Calculations on Li₂NaP (No. 160) with MACE-MPA-0 (machine-learned potential) yield a cell volume per atom of 19.6 A^3/atom. Calculations on Cu₂Ni₃Y (No. 191) (ε_biax = +1.5% in the (0001) plane) with MACE-MPA-0 (machine-learned potential) yield a cell volume per atom of 14.5 A^3/atom. With r2SCAN meta-GGA, we obtain for Zn₅Se₃Te₂ (No. 12) a cell volume per atom of 21.1 A^3/atom. Calculations on GaCuRhTi (No. 216) with BEEF-vdW yield a cell volume per atom of 14.3 A^3/atom. With r²SCAN+D3(BJ), we obtain for Zn₆Te₅S (No. 8) (ε_biax = +2% in the (001) plane) a cell volume per atom of 27.5 A^3/atom. With BLYP, we obtain for NbTaTiC₃ (No. 164) a cell volume per atom of 11.3 A^3/atom. With PET-OMAD-S (machine-learned potential), we obtain for Zn₄Hg₂S₃Te₃ (No. 156) a cell volume per atom of 25.5 A^3/atom. When unstrained HgCN2 (P21/c) is measured, the volume is 15.25 Å³/atom (diffraction). Calculations on HgCN₂ (No. 14) (-2.4% uniaxial deformation along [001]) with r²SCAN+rVV10 yield a cell volume per atom of 14.8 A^3/atom. Calculations on Ti4N3 (R-3m) with PET-MAD-S 1.6 (machine-learned potential) yield a cell volume per atom of 10.7 A^3/atom. With r2SCAN meta-GGA, we obtain for MgBaN₁₂ (No. 22) a cell volume per atom of 14.1 A^3/atom. Calculations on Ag₂CaP (No. 8) with DFT (PBEsol) yield a cell volume per atom of 21.5 A^3/atom. Calculations on Pb₃GeS₃Se (No. 160) with HSE06 hybrid DFT yield a cell volume per atom of 25.6 A^3/atom.